DFT results

[PET-OMat-S (machine-learned potential)] Ba2LaRuO6 (R-3) (remark: not the ground state): volume = 16.0 Å3/atom [observed: Ba2LaRuO6 (P-1): volume = 15.59 Å³/atom (diffraction)]
[HISS] SrSn3Te3Se (Amm2, #38): volume = 32.4 Å3/atom
[HISS+SOC] Al2BiSbO8 (Immm, #71): volume = 10.4 Å3/atom
[r²SCAN+SOC] CsKNaAu3Bi2 (R3m, #160): volume = 31.2 Å3/atom